First-principles data

We ran MACE-MPA-0 (machine-learned potential) on B5N3As2 [Cm] (under biaxial strain of -2% in the (001) plane) (remark: doubtful: it relaxed to a cell whose proportions differ from the given one's by over 8%) and found that its volume is 9 Å³/atom.

When Mg3RuPd2Ge3 [P-62m] is calculated with PET-OMAD-S (machine-learned potential), the volume is 16 Å³/atom.

We ran PBEsol on NaPtO6I [P312] and found that its volume is 13 Å³/atom.

We ran SCAN+rVV10 on ZrTe2 [R-3m] and found that its volume is 32 Å³/atom.

We ran PBEsol on Fe4Co4N [I4/mmm] and found that its volume is 10 Å³/atom.

We ran PET-OMat-S (machine-learned potential) on TiPd2NiGe2 [P-4m2] and found that its volume is 15 Å³/atom.

When NaIn2I3 [Immm] is calculated with LDA, the volume is 36 Å³/atom.

We ran LDA on Li8Ga [I4/mmm] and found that its volume is 17 Å³/atom.

We ran PET-OMat-S (machine-learned potential) on MnPt2Ni3 [Pmmm] (at 8 GPa) and found that its volume is 12 Å³/atom.

When Ti2WRu4Co [C2/m] is calculated with PET-OMat-S (machine-learned potential), the volume is 14 Å³/atom.

We ran r²SCAN+D3(BJ) on TeSe [P1] (-0.5% axial strain in the [100] direction) and found that its volume is 30 Å³/atom.

We ran PBEsol on Sr2LaMn2O7 [I4mm] (ferromagnetically ordered) and found that its volume is 12 Å³/atom.

When VRh [P4/mmm] (+2% uniaxial strain along [100]) is calculated with r2SCAN, the volume is 14 Å³/atom. In experiments on unstrained VRh (P4/mmm), the volume is 13.58 Å³/atom (diffraction).

When Ni3AgCu2Au2 [R3m] is calculated with r2SCAN, the volume is 13 Å³/atom.

We ran SCAN on FrKScAgCl6 [F-43m] and found that its volume is 28 Å³/atom.

We ran MS2 on BaRhO6Br [P312] and found that its volume is 15 Å³/atom.

When BaCaTi2O6 [Pmm2] (under biaxial strain of +1.2% in the (100) plane) is calculated with rigid-ion Morse (force field) (remark: doubtful), the volume is 12 Å³/atom.

When LaSc3Co4Ge2Si2 [I4mm] (under biaxial strain of -2% in the (001) plane) is calculated with SevenNet-0 (machine-learned potential), the volume is 17 Å³/atom.

When AgAu4PdSn2 [Pm] is calculated with SevenNet-l3i5 (machine-learned potential), the volume is 20 Å³/atom.

We ran r2SCAN on Fe3GeO4 [I-42m] (remark: not the ground state) and found that its volume is 13 Å³/atom.

We ran HSE12s on CoNiAgCu [Pmm2] (remark: doubtful) and found that its volume is 14 Å³/atom.

When W4Cr9 [R-3m] is calculated with MACE-MPA-0 (machine-learned potential), the volume is 13 Å³/atom.

When Nb3Si5C8 [P3m1] (at 3 GPa) is calculated with PET-OMat-S (machine-learned potential), the volume is 12 Å³/atom.

When CoNiSi4 [Pmmn] (under biaxial strain of +1.5% in the (100) plane) is calculated with GFN1-xTB (tight binding) (remark: doubtful: it relaxed to a cell whose proportions differ from the given one's by over 8%), the volume is 15 Å³/atom.

We ran SevenNet-0 (machine-learned potential) on La2NiAs [Pnma] and found that its volume is 25 Å³/atom.

When tin(IV) oxide [Fd-3m] is calculated with PBEsol, the volume is 15 Å³/atom. Experimentally, SnO2 (P42/mnm) has a volume of 11.92 Å³/atom (diffraction).

When VSi [P213] is calculated with PBEsol, the volume is 13 Å³/atom.

When Sn2Zn3S3Se2 [R3m] is calculated with PET-OMat-S (machine-learned potential), the volume is 26 Å³/atom.

We ran HSE06+D3 on Ca2Al2Te5 [P-3m1] and found that its volume is 33 Å³/atom.

We ran PBEsol on Hf4NbFe5 [P4/mmm] (ferromagnetic (100) sheets with alternating magnetization) and found that its volume is 15 Å³/atom.

When RhPdNi2Sn2 [P4mm] is calculated with PBEsol, the volume is 15 Å³/atom.

When aluminium tetraoxycarbide [Cmc21] (+0.5% axial strain in the [001] direction) is calculated with PBEsol, the volume is 13 Å³/atom. When unstrained Al4CO4 (Cmc21) is measured, the volume is 12.46 Å³/atom (diffraction).